Calculated properties

SnS (tin sulfide) in Pnma, No. 62, ε_biax = -1.5% in the (100) plane; DFT (PBEsol); energy difference ΔE with respect to the unstrained lattice: 3.393 meV atom⁻¹; mean in-plane stress (negative in compression): -1.544 GPa
AuMnSi (gold manganese silicide) in F-43m, No. 216; DFT (PBE); theoretical density: 8.617 g/cm³; mean nearest-neighbor separation: 2.597 Å; a-axis length: 5.998 Å; avg. NN distance at the Si site (4 neighbors): 2.597 Å
ZrSiC2 in P63mc, No. 186, ε_biax = -1% in the (10-10) plane; DFT (PBEsol); energy difference ΔE with respect to the unstrained lattice: 2.519 meV atom⁻¹; mean in-plane stress (negative in compression): -3.004 GPa
LaZrBr2 (lanthanum zirconium bromide), 2D form, isotropic in-plane strain of +2.4%; DFT (r2SCAN); density of states within about 0.2 eV of the Fermi energy: 1.070 states/eV per atom; energy difference ΔE with respect to the unstrained lattice: 7.572 meV atom⁻¹; average in-plane stress σ_2D (+ tensile, − compressive): 1.715 N/m
Li2PdCrO4 in C2/m; DFT (r2SCAN); largest atomic spin magnetic moment: 2.810 μ_B
intermetallic Ag9InSn2 in P2, No. 3; DFT (PBEsol) (remark: doubtful); V/N: 18.1 Å3/atom
Ga3AsSb2 in I-4m2, No. 119, ε_biax = +4.5% in the (001) plane; DFT (LDA); V/N: 26.9 Å3/atom
BeSiN2 in P-6m2, No. 187; PBE+D3(BJ); density of states within about 0.2 eV of the Fermi energy: 0.095 states/eV per atom
HfWCSi in R3m, No. 160, -1% [1-100] uniaxial strain; DFT (PBEsol); V/N: 13.9 Å3/atom
Al3P2As in P3m1, No. 156, ε = +1% along [0001], all other strain components zero; HSE06@PBE; calculated band gap E_g: 2.26 eV
PbSi3C2Ge2 in Cmm2, No. 35, -3% [001] uniaxial strain; PET-MAD-S 1.6 (machine-learned potential); V/N: 16.8 Å3/atom
Al8Te3Se3S2 in Pm; PBE+D3(BJ); enthalpy of formation: -0.54 eV atom⁻¹
Co3Ni2Si10 in Immm; PET-OMat-S (machine-learned potential); V/N: 12.9 Å3/atom
In2Ga2Sb3P in R3m, No. 160, +3% [11-20] uniaxial strain; PET-OMAD-S (machine-learned potential); V/N: 29.5 Å3/atom
bcc Ta, at p = 10 GPa; DFT (PBE); density of states within about 0.2 eV of the Fermi energy: 1.285 states/eV per atom; mean carrier speed at the Fermi energy: 6.231 10⁵ m/s; direction-averaged ω_p: 9.206 eV; mean ρ_0 × λ over crystal directions: 4.079 10⁻¹⁶ Ω m² [observed: Ta (Im-3m) at ambient pressure: plasma energy 6.2 eV]
TaWS2Se2, 2D form, in-plane uniaxial ε = +1.6%, ⊥ shortest lattice translation, other dimensions kept constant; DFT (PBEsol); mean nearest-neighbor separation: 2.460 Å; vertical height h between the lowest and highest atoms: 3.416 Å; shortest center-to-vertex distance in the W coordination polyhedron: 2.407 Å; longest W–X distance (X = first-shell neighbor): 2.557 Å
Zn3SSe2 in Cmc21, No. 36, ε_biax = -1.5% in the (100) plane; DFT (r2SCAN); orientationally averaged effective hole mass (harmonic average): 0.421 mₑ; energy difference ΔE with respect to the unstrained lattice: 4.140 meV atom⁻¹; mean in-plane stress (negative in compression): -1.903 GPa
Cu3AsSe4 in I-42m, No. 121; DFT (r2SCAN) (remark: doubtful: it includes the strain energy of another functional's geometry); enthalpy of formation: -0.19 eV atom⁻¹ [observed: formation enthalpy -146.3 kJ/mol (powder, 298 K, EMF)]
GeYSbS4 in I-4m2, No. 119; PET-OMAD-S (machine-learned potential); lowest zone-center optical phonon frequency (negative if imaginary): -119.5 cm⁻¹
Sr3CrN3 in P63/m, +1% uniaxial strain along [0001]; SevenNet-l3i5 (machine-learned potential); energy difference ΔE with respect to the unstrained lattice: 0.124 meV atom⁻¹; σ_uniaxial (tensile > 0): 0.166 GPa
Nb2MoN3 (niobium molybdenum nitride) in Immm, No. 71; DFT (PBE); theoretical density: 8.457 g/cm³; mean nearest-neighbor separation: 2.182 Å; a-axis length: 3.096 Å; lattice constant b: 4.399 Å; c-axis lattice parameter: 9.338 Å; avg. NN distance at the Nb site (6 neighbors): 2.195 Å
TaNb3O8 (tantalum niobium oxide) in Pmmm, No. 47; DFT (PBE); a-axis length: 2.915 Å; lattice constant b: 7.021 Å; c-axis lattice parameter: 7.026 Å; theoretical density: 6.785 g/cm³; mean nearest-neighbor separation: 2.028 Å
MgZn2O3 (magnesium zinc oxide) in P63mc, No. 186, at p = 12 GPa; PBE+D3; calculated direct band gap: 1.586 eV [observed: MgZn2O3 (alloy, P63mc): band gap 3.99 eV (film, optical transmission)]
LaScNb2O8 (lanthanum scandium niobium oxide) in I-4, No. 82; DFT (PBE) (remark: doubtful); orientationally averaged effective hole mass (harmonic average): 1.796 mₑ
LiBeAs (lithium beryllium arsenide) in P4/nmm, No. 129, ε_biax = +2.25% in the (110) plane; PBE+D3; calculated band gap E_g: 1.03 eV
intermetallic LaNi3In2 in P-62m, No. 189; DFT (PBE); a-axis length: 9.381 Å; c-axis lattice parameter: 4.337 Å
SiTiN2 in R-3m; SevenNet-l3i5 (machine-learned potential); B_0: 314 GPa
V3Sb2Se3 in P-62m, No. 189, -1.2% [0001] uniaxial strain; DFT (PBEsol); V/N: 19.3 Å3/atom
Sc2GeSi in Amm2, No. 38, ε_biax = -0.5% in the (001) plane; DFT (PBEsol); a-axis length: 3.668 Å; lattice constant b: 3.945 Å; c-axis lattice parameter: 9.928 Å; theoretical density: 4.407 g/cm³; mean nearest-neighbor separation: 2.619 Å; shortest center-to-vertex distance in the Sc coordination polyhedron: 2.729 Å
TiV2NbO8 (titanium vanadium niobium oxide) in C2/m, No. 12, ε_biax = -1% in the (010) plane; PET-OMat-S (machine-learned potential); V/N: 11.0 Å3/atom
In3GaSe3S in P3m1, -1.2% biaxial strain in the (0001) plane; PET-OMat-S+D3(BJ) (machine-learned potential); lowest zone-center optical phonon frequency (negative if imaginary): 18.77 cm⁻¹
Pb5S4Se in I4/mmm, at 4.5 GPa; DFT (PBE); V/N: 25.7 Å3/atom